Simulation summary

Compound, Symmetry, Functional, Volume [Å³ per atom], experimental value
Cu3Au-type Pt₃Cr, -, B3LYP, 15.7, volume = 14.52 Å³/atom (diffraction)
RuSe₂, "Pa-3, #205", AM05, 17.2, volume = 17.41 Å³/atom (diffraction)
cubic CeO₂, -, r2SCAN+rVV10, 13.3, "volume = 13.19 Å³/atom (295 K, diffraction)"
Al₂Fe₃Si₄, "Cmcm, #63", OFR2, 12.2, "volume = 12.81 Å³/atom (293 K, diffraction)"